Simulation summary

Task: estimate the rev-vdW-DF2 result for WMoSeTe3 (space group P3m1) (-3% biaxial strain in the (0001) plane).
Answer: lattice parameter a 3.373 Å, cell length c 14.02 Å, volumetric mass density 8.915 g/cm3, mean nearest-neighbour distance 2.658 Å, minimum first-shell distance around Se 2.545 Å and maximum first-shell Se–neighbour separation r_max 2.545 Å

Task: estimate the DFT-PBEsol result for NiAs2 (space group C2/c) (+2% uniaxial strain along [001]).
Answer: lattice parameter a 6.562 Å, b-axis length 5.898 Å, cell length c 6.053 Å, volumetric mass density 6.708 g/cm3, mean nearest-neighbour distance 2.293 Å and minimum first-shell distance around As 2.293 Å
In the lab, unstrained NiAs2 (rammelsbergite, Pnnm) shows a density of 7.1 g/cm³.

Q: What does PBE+U give for manganese cobalt silver oxide (Mn₄Co₃AgO₁₂) (space group No. 148)?
A: The lattice parameter a is 10.49 Å and the cell length c is 6.346 Å.

Q: What does DFT-PBEsol give for ordered CaTe₀.₅Se₀.₅ (space group No. 129)?
A: The lattice parameter a is 4.321 Å, the cell length c is 24.31 Å, the volumetric mass density is 4.194 g/cm3 and the mean nearest-neighbour distance is 2.963 Å.

Q: What does DFT-PBE give for Pb₂OFCl (space group No. 67) (+1.6% biaxial strain in the (001) plane)?
A: The lattice parameter a is 5.928 Å, the b-axis length is 13.05 Å, the cell length c is 5.839 Å, the volumetric mass density is 7.132 g/cm3, the mean nearest-neighbour distance is 2.552 Å and the minimum first-shell distance around O is 2.348 Å.
Experimentally, Pb2OFCl (Cmme) has a = 5.729, b = 12.56, c = 5.729 Å (diffraction, on the paper's own axes).

Task: estimate the DFT (r2SCAN) result for ordered Cd₀.₂₅Zn₀.₇₅Se₀.₅Te₀.₅ (space group No. 6) (at 0.5 GPa).
Answer: lattice parameter a 5.945 Å, b-axis length 4.213 Å, cell length c 8.527 Å, volumetric mass density 5.611 g/cm3, mean nearest-neighbour distance 2.527 Å and minimum first-shell distance around Zn 2.459 Å

Task: estimate the DFT-PBEsol result for ordered Hg₀.₅Zn₀.₅S₀.₅Se₀.₅ (space group No. 160).
Answer: lattice parameter a 4.072 Å, cell length c 19.95 Å, volumetric mass density 6.555 g/cm3, mean nearest-neighbour distance 2.405 Å, minimum first-shell distance around Se 2.472 Å and maximum first-shell Se–neighbour separation r_max 2.631 Å

Task: estimate the DFT-PBEsol result for Tl₃AsSe₂S (space group No. 8).
Answer: lattice parameter a 7.267 Å, b-axis length 9.627 Å, cell length c 6.091 Å, volumetric mass density 7.687 g/cm3, mean nearest-neighbour distance 2.650 Å and interaxial angle β in the conventional cell 117.1 degrees

Q: What does DFT-PBE give for CdZn5O6 (space group Cm)?
A: The lattice parameter a is 12.29 Å, the b-axis length is 3.333 Å, the cell length c is 7.943 Å, the volumetric mass density is 5.649 g/cm3, the mean nearest-neighbour distance is 2.015 Å and the interaxial angle β in the conventional cell is 104.7 degrees.

Q: What does DFT-PBEsol give for B₂NP (space group No. 156)?
A: The lattice parameter a is 2.876 Å, the cell length c is 4.853 Å, the volumetric mass density is 3.182 g/cm3 and the mean nearest-neighbour distance is 1.689 Å.

Task: estimate the r2SCAN+D3(BJ) result for SbGaSe2Te (space group R3m).
Answer: lattice parameter a 3.989 Å, cell length c 28.71 Å, volumetric mass density 6.007 g/cm3 and mean nearest-neighbour distance 2.753 Å

Task: estimate the DFT-PBE result for sodium niobium sulfide (NaNbS₂) (space group No. 194).
Answer: lattice parameter a 3.419 Å, cell length c 14.26 Å, volumetric mass density 4.140 g/cm3, mean nearest-neighbour distance 2.589 Å, minimum first-shell distance around S 2.512 Å and maximum first-shell S–neighbour separation r_max 2.512 Å
Measurements on it find a = 3.366, c = 14.52 Å (diffraction).